Formula; Symmetry; Case; expt.; Method; Result
MnMgB24C4; Imm2; -; -; r2SCAN; net magnetic moment 0.00 μB/atom
Ga2NiMgCu4S8; I-4m2; -; -; r2SCAN; "shear modulus 26 GPa; Young's modulus 70 GPa"
BiB3O6 (bismuth triborate); P21; -; -; r2SCAN with spin-orbit coupling; "spin splitting at the valence edge in r2SCAN 30 meV; spin splitting at the conduction edge in r2SCAN 407 meV; valley splitting of the valence edge in r2SCAN 0.000 meV"
AlIn3LiP3TeS; Imm2; -; -; r2SCAN+rVV10; "shear modulus 25 GPa; Young's modulus 65 GPa"
orthorhombic indium monosulfide; Pnnm; -; smallest direct gap 2.58 eV (orthorhombic, single crystal, 10 K, optical absorption), band gap 1.9 eV (single crystal, 300 K, optical measurements); HSE06; "calculated least direct gap 2.42 eV; calculated band gap with spin-orbit coupling 1.81 eV"
SnZrO3; R3m; -; -; HSE06, on the structure from r2SCAN, of the electrons alone, at long wavelengths; "birefringence in HSE06 0.089; refractive index in HSE06 2.243"
2H-tungsten ditelluride; P63/mmc; -; -; HSE06; calculated least direct gap 1.40 eV
WBaO3F2; P21; -; -; r2SCAN; "calculated least direct gap 4.00 eV; calculated band gap with spin-orbit coupling 3.88 eV"
LiCo4GaO8; F-43m; temperature: 300; -; Boltzmann equation in PET-MAD, on a structure that the potential relaxed and DFT didn't; "share of the lattice thermal conductivity that is tunnelling between modes at 300 K by the Boltzmann equation in a learned potential 0.64 %; share of the heat-carrying phonons' scattering that is by four-phonon collisions at 300 K by the Boltzmann equation in a learned potential 2.0 %; free path beyond which half of the heat is carried at 300 K by the Boltzmann equation in a learned potential 233.7 nm; lattice thermal conductivity along a at 300 K by the Boltzmann equation in a learned potential 78.38 W/(m K); lattice thermal conductivity along b at 300 K by the Boltzmann equation in a learned potential 78.38 W/(m K); lattice thermal conductivity along c at 300 K by the Boltzmann equation in a learned potential 78.38 W/(m K)"
SnTiO4; I41md; temperature: 300; -; Boltzmann equation in PET-MAD, on a structure that the potential relaxed and DFT didn't; "share of the lattice thermal conductivity that is tunnelling between modes at 300 K by the Boltzmann equation in a learned potential 14.84 %; share of the heat-carrying phonons' scattering that is by four-phonon collisions at 300 K by the Boltzmann equation in a learned potential 19.4 %; free path beyond which half of the heat is carried at 300 K by the Boltzmann equation in a learned potential 9.1 nm; lattice thermal conductivity along a at 300 K by the Boltzmann equation in a learned potential 4.97 W/(m K); lattice thermal conductivity along b at 300 K by the Boltzmann equation in a learned potential 4.97 W/(m K); lattice thermal conductivity along c at 300 K by the Boltzmann equation in a learned potential 6.13 W/(m K)"
Ta2Ti2Sr3KO12(110); P-4m2; -; -; r2SCAN; surface energy 1.23 J/m2
stillwellite-type lanthanum borogermanate; P31; -; -; r2SCAN, Reuss's bound at 300 K; Reuss bulk modulus at 300 K by r2SCAN 138.2 GPa
TiGe3O8; Cmmm; -; -; HSE06; formation energy -2.04 eV/atom
Nb2Fe2Pb3BaO12; P42nm; -; -; a switching path (energies and Berry phases in r2SCAN+U); ideal switching field 2.6 MV/cm
TlBa2PbTi2Nb2O12; P-4m2; (100) surface; -; r2SCAN; surface energy 1.04 J/m2
Bi2Au3La3Sb2; I213; temperature: 900, bands: hse06, carriers: holes, doping: 19; -; r2SCAN's bands fitted to HSE06's (with spin-orbit coupling); band gap of the bands used, in HSE06 with spin-orbit coupling 0.57 eV
Hf2TeO6; P-31m; (0001) surface; -; r2SCAN+rVV10; ionization energy 7.67 eV
LaAl2Si2; P-3m1; (01-11) surface; -; r2SCAN; work function 3.37 eV
LaNbO4; Cmc21; -; LaNbO4 (C2/c): volume 13.85 Å³/atom (diffraction); r2SCANh; volume 13.6 Å³/atom
CoNiSi4; I41/amd; (110) surface, no spin; -; r2SCAN; work function 5.04 eV
Au3PdH; P4/nmm; -; -; r2SCAN; "density 16.26 g/cm³; states at Fermi level 0.249 per eV per atom"
wurtzite zinc oxide; -; temperature: 300, grain: 20; thermal conductivity 60 W/(m K) (wurtzite, in the basal plane); r2SCAN; "lattice thermal conductivity in its best direction at 300 K by the Boltzmann equation in r2SCAN 53.39 W/(m K); mean lattice thermal conductivity with one isotope of each element at 300 K by the Boltzmann equation in r2SCAN 53.23 W/(m K); share of the heat-carrying phonons' scattering that is by four-phonon collisions at 300 K by the Boltzmann equation in r2SCAN 14.5 %; free path beyond which half of the heat is carried at 300 K by the Boltzmann equation in r2SCAN 119.1 nm; lattice thermal conductivity along a at 300 K by the Boltzmann equation in r2SCAN 45.36 W/(m K); lattice thermal conductivity along b at 300 K by the Boltzmann equation in r2SCAN 45.36 W/(m K)"
La2Ti4O11; P21; -; -; r2SCAN; "density 5.47 g/cm³; energy above competing phases 102 meV/atom; cohesive energy 6.84 eV/atom"
PtVB5P6O26; P2; temperature: 300; -; r2SCAN; lattice thermal conductivity along c at 300 K by the Boltzmann equation in r2SCAN 16.96 W/(m K)